Calculated properties

Calculations on monoclinic Ca2Hf3O8(100) surface (space group C2/m) (slab thickness = 15.7 Å) with HSEsol yield a theoretical smallest direct gap of 4.772 eV.
With HSE06, we obtain for tetragonal ordered Mg0.4Cd0.6S(100) surface (space group I-4m2) (slab thickness = 8.2 Å) a theoretical smallest direct gap of 3.186 eV.
With r²SCAN, we obtain for tetragonal CN2Zn(110) surface (space group I-42d) (slab thickness = 15.5 Å) a theoretical smallest direct gap of 3.828 eV.
Experimentally, HgSe (F-43m) has a band gap of 0.0 eV (zero-gap material). Calculations on HgSe (space group Pmmn) with HISS+SOC yield a theoretical smallest direct gap of 0.547 eV.
With sX-LDA, we obtain for an isolated sheet of monoclinic AuI (space group C2/m) (N = 2 layers) a theoretical smallest direct gap of 2.544 eV.
Calculations on the (010) surface of Ca2AlGeAs (space group P21/m) (12.7 Å film) with r2SCAN+rVV10 yield a theoretical smallest direct gap of 0.724 eV.
With HSE06, we obtain for tetragonal FrLiPo2Zn (space group I-4m2) a theoretical smallest direct gap of 1.264 eV.
With HSE06, we obtain for ThCl4 (space group I41/a) a theoretical smallest direct gap of 5.420 eV.
With HSE12, we obtain for monoclinic Cu2MgSSe3Si (space group Cm) a theoretical smallest direct gap of 2.615 eV.
Calculations on tetragonal HgO2Rb2(110) surface (space group I4/mmm) (slab thickness = 5.8 Å) with HSE12s+SOC yield a theoretical smallest direct gap of 3.597 eV.
Calculations on hexagonal CuKSe(11-20) surface (space group P63/mmc) (slab thickness = 6.2 Å) with HSE06 yield a theoretical smallest direct gap of 2.623 eV.
With r²SCAN, we obtain for the (110) surface of Fr2KAlCl6 (space group Fm-3m) (7.5 Å film) a theoretical smallest direct gap of 4.790 eV.
Calculations on orthorhombic Pt3Rb2S4 (space group Fmmm) with HSE06 yield a theoretical smallest direct gap of 2.585 eV.
Calculations on orthorhombic GeSi5 (space group Pmn21) with MS0 yield a theoretical smallest direct gap of 1.252 eV.
With r2SCAN+D4, we obtain for a sheet of Te2Se (space group R3m) (2 layers) a theoretical smallest direct gap of 0.771 eV.
With HSE06, we obtain for monoclinic As3BiSe6(100) surface (space group P21/m) (slab thickness = 21.9 Å) a theoretical smallest direct gap of 0.942 eV.
Calculations on an isolated sheet of monoclinic ordered Sb2S0.5Te2.5 (space group C2/m) (N = 2 layers) with HSE06+D3 yield a theoretical smallest direct gap of 0.717 eV.
With TASK, we obtain for monoclinic KRbS4Sb2(100) surface (space group C2) (slab thickness = 19.0 Å) a theoretical smallest direct gap of 2.604 eV.
With HSE06, we obtain for a film, in (110) orientation, of O2Zr (~7 Å thick, outermost O replaced by Se) a theoretical smallest direct gap of 0.617 eV.
Calculations on the (11-20) surface of KPbP (space group P63mc) (6.2 Å film) with HISS yield a theoretical smallest direct gap of 1.067 eV.
In the lab, bulk GeO2 (rutile, P42/mnm) shows a band gap of 4.68 eV (10 K, optical absorption). With HISS, we obtain for monoclinic GeO2(001) surface (space group C2/m) (slab thickness = 19.6 Å) a theoretical smallest direct gap of 5.747 eV.
With HISS, we obtain for monoclinic BaN6(010) surface (space group P21/m) (slab thickness = 10.8 Å) a theoretical smallest direct gap of 5.496 eV.
Calculations on trigonal Ba3PoSe2(10-10) surface (space group P-3m1) (slab thickness = 4.1 Å) with HISS+SOC yield a theoretical smallest direct gap of 1.941 eV.
Calculations on tetragonal AuInTe2 (space group I-42m) with HSEsol yield a theoretical smallest direct gap of 1.814 eV and a directionally averaged hole effective mass (harmonic mean) of 0.435 m0.
With PBEsol, we obtain for a film, in (001) orientation, of BiCuO3 (thickness t ≈ 13 Å (ordered-cell indices)) a theoretical smallest direct gap of 0.428 eV.
Experimentally, OsP4 (h, triclinic, P-1) has a band gap of 0.6 eV (powder, 450 to 500 K, thermal gap, twice the resistivity activation energy, resistivity vs temperature). With r2SCAN+SOC, we obtain for α-OsP4 (space group P21/c) a theoretical smallest direct gap of 1.184 eV.
Calculations on the (101) surface of Na4SnSe4 (space group P-421c) (10.8 Å film) with HSEsol yield a theoretical smallest direct gap of 2.630 eV.
With TASK, we obtain for monoclinic AsGaNa(001) surface (space group C2/m) (slab thickness = 21.3 Å) a theoretical smallest direct gap of 1.568 eV.
Calculations on KAgSe (space group P4/nmm) with r2SCAN+D3(BJ)-ATM yield a theoretical smallest direct gap of 0.973 eV.
Calculations on rhombohedral Ba4BrHN2 (space group R-3m) with HISS yield a theoretical smallest direct gap of 2.369 eV and a directionally averaged hole effective mass (harmonic mean) of 1.478 m0.
With HSE06, we obtain for the (11-20) surface of In3Al2P4Sb (space group R3m) (4.1 Å film) a theoretical smallest direct gap of 2.623 eV.
With r²SCAN, we obtain for monoclinic Ba2MgO3(001) surface (space group C2/c) (slab thickness = 12.5 Å) a theoretical smallest direct gap of 3.205 eV.